Calculated properties

ScVTa2O8 (space group P2, No. 3), under biaxial strain of +3% in the (001) plane, other dimensions fixed
functional: r²SCAN
remark: doubtful
energy relative to the unstrained cell: 27.14 meV/atom

In5Al3As5Sb3 (space group R3m)
functional: PET-OMAD-S (machine-learned potential)
bulk modulus: 51 GPa

CaMgCd2Al2 (space group P-3m1, No. 164), constrained to the CaMgZn2Al2 lattice
functional: HSE
calculated band gap: 0.00 eV

cherepanovite (rhodium monoarsenide), +1.6% [001] uniaxial strain, lateral dimensions fixed
functional: r²SCAN
mean distance to the nearest neighbour: 2.428 Å
shortest distance from As to its first shell of neighbours: 2.428 Å
longest distance from As to its first shell of neighbours: 2.672 Å

UOsGa5 (space group P4/mmm, No. 123)
functional: r²SCAN
net moment: 0.00 μB per atom

Hf2Ni2AlAs (space group I-42d, No. 122)
functional: r²SCAN+rVV10
volume: 16.5 Å³ per atom

Cu2Zn3Ga3 (space group R32, No. 155)
functional: r²SCAN
bulk modulus: 100 GPa

PdCo2Pt5Ni2 (space group P2/m)
functional: GGA-PBEsol
energy of formation: -0.07 eV per atom

zinc orthotitanate (space group P4322, No. 95), +1.5% equibiaxial strain in (001)
functional: r²SCAN
energy relative to the unstrained cell: 2.803 meV/atom
mean in-plane stress, positive in tension: 2.791 GPa

germanium diphosphide (space group Pa-3, No. 205)
functional: rSCAN
calculated band gap: 0.00 eV

Au2In2S3Te (space group C2)
functional: SG4
shear modulus (Hill average): 13.91 GPa
Young's modulus (Hill average): 35.97 GPa
Poisson's ratio (Hill average): 0.293
longitudinal speed of sound in a polycrystal: 2.597 km/s
transverse speed of sound in a polycrystal: 1.405 km/s

lakargiite (calcium zirconium oxide), +1.6% equibiaxial strain in (010)
functional: r²SCAN
volume: 13.3 Å³ per atom
experiment: unstrained CaZrO3 (Pnma): volume 12.87 Å³/atom (diffraction)

barium cuprate (space group Cmmm, No. 65)
functional: r²SCAN
remark: without LO-TO splitting
top optical phonon: 528 cm⁻¹

CaRuC (space group P4/nmm, No. 129), at 6 gigapascals
functional: v2-sregTM
density of states within about 0.2 eV of the Fermi level: 0.522 states/eV per atom

Sr2MgO2I2 (space group C2/m, No. 12), -1% equibiaxial strain in (001)
functional: HSE
lattice constant a: 12.01 Å
lattice constant b: 4.103 Å
lattice constant c: 8.349 Å
density: 4.593 g/cm³
mean distance to the nearest neighbour: 2.419 Å
shortest distance from Mg to its first shell of neighbours: 1.891 Å

Al7P2As3Sb2 (space group Cm), on the lattice of Ga7P2As3Sb2
functional: GGA-PBEsol
mean electron mass: 0.33 electron masses

NbCu3Al2 (space group P63/mmc)
functional: HSE12+SOC
calculated band gap: 0.00 eV

VMo8 (space group I4/mmm), +2.4% biaxial strain in the (001) plane
functional: LDA (VWN)
density of states within about 0.2 eV of the Fermi level: 0.597 states/eV per atom

BeCd3S2Se2 (space group R3m, No. 160)
functional: GGA-PBEsol
energy of formation: -0.60 eV per atom

Ti4Te3SeH4I4 (space group R3m, No. 160)
functional: r²SCAN+rVV10
density: 5.938 g/cm³
mean distance to the nearest neighbour: 2.424 Å
lattice constant a: 7.164 Å
lattice constant c: 21.99 Å
mean distance from the Ti site to its 3 nearest neighbours: 2.069 Å

VNb9 (space group P4/mmm, No. 123)
functional: WC
density of states within about 0.2 eV of the Fermi level: 1.607 states/eV per atom

RuW3Ni2Ag2Al8 (space group Fmmm, No. 69), constrained to the RuW3Ni2Cu2Al8 lattice
functional: MACE-MPA-0 (machine-learned potential)
bulk modulus: 221 GPa

Sc8Ru6CoRh (space group Cmmm, No. 65)
functional: r²SCAN
density of states within about 0.4 eV of the Fermi level: 0.682 states/eV per atom

ScPS2Se2 (space group P1, No. 1)
functional: r²SCAN
mean electron mass: 1.01 electron masses

FePd6Sb (space group P4/mmm, No. 123), +1.5% equibiaxial strain in (001)
functional: SevenNet-0 (machine-learned potential)
energy relative to the unstrained cell: 2.639 meV/atom
mean in-plane stress, positive in tension: 1.669 GPa

Ir8AgAu (space group P2/m)
functional: HSE
density of states within about 0.2 eV of the Fermi level: 0.745 states/eV per atom
shear modulus (Hill average): 141.1 GPa
Young's modulus (Hill average): 367.0 GPa
Poisson's ratio (Hill average): 0.300
longitudinal speed of sound in a polycrystal: 4.849 km/s
transverse speed of sound in a polycrystal: 2.592 km/s

Li4CdN2 (space group C2/m, No. 12), -2.4% equibiaxial strain in (0001)
functional: PBE0-1/3
calculated band gap: 2.60 eV

Sb2STe2 (space group R-3m, No. 166)
functional: rev-vdW-DF2
energy of formation: -0.22 eV per atom

Mo2VSe6 (space group C2/m, No. 12)
functional: PET-OMat-S (machine-learned potential)
remark: doubtful: it includes the strain energy of another functional's geometry
energy of formation: -0.56 eV per atom

CuGaSi2O6 (space group R3)
functional: GGA-PBEsol
bulk modulus: 207 GPa

ScCu3O6 (space group Cmmm, No. 65), uniaxial [010] strain of -1.5%
functional: r²SCAN
longest distance from Cu to its first shell of neighbours: 2.000 Å
mean transverse strain: 0.487 %

UAsS (space group I4/mmm, No. 139)
functional: SevenNet-l3i5 (machine-learned potential)
remark: without LO-TO splitting
top optical phonon: 264 cm⁻¹